## SrBaC$_{2}$O$_{6}$ [P2$_{1}$/m, #11]
r²SCAN+rVV10 results
electron effective mass m*: 0.82 m_0

## AgH$_{4}$MoNS$_{4}$ [I-4, #82]
r²SCAN+D3(BJ) results
lowest ω$_{opt}$(Γ) (< 0 if imaginary): -179.9 cm^-1

## HfWSe$_{3}$Te [P3m1, #156], at the lattice parameters of WTiSe$_{3}$Te
rVV10 results
density of electronic states g(E) within roughly 0.4 eV on either side of the Fermi level: 0.391 states/eV per atom

## Ca3PbF8 [Pm-3m]
DFT-HSE06 results
average volume per atom: 14.6 Å3/atom

## RhAg$_{2}$KF$_{6}$ [R-3, #148]
DFT-r2SCAN results
static k value: 6.3

## Au2AgZn [P4/mmm], at 3 GPa
DFT-HSE06 results
calculated band gap: 0.00 eV

## alpha-SnBaP$_{2}$O$_{8}$
DFT-PBEsol results
average volume per atom: 14.1 Å3/atom
measured: volume = 14.13 Å³/atom (293 K, diffraction)

## Cu$_{4}$Hg [I4/m, #87], uniaxial strain ε = -2% along [110]
DFT-PBEsol results
average volume per atom: 13.0 Å3/atom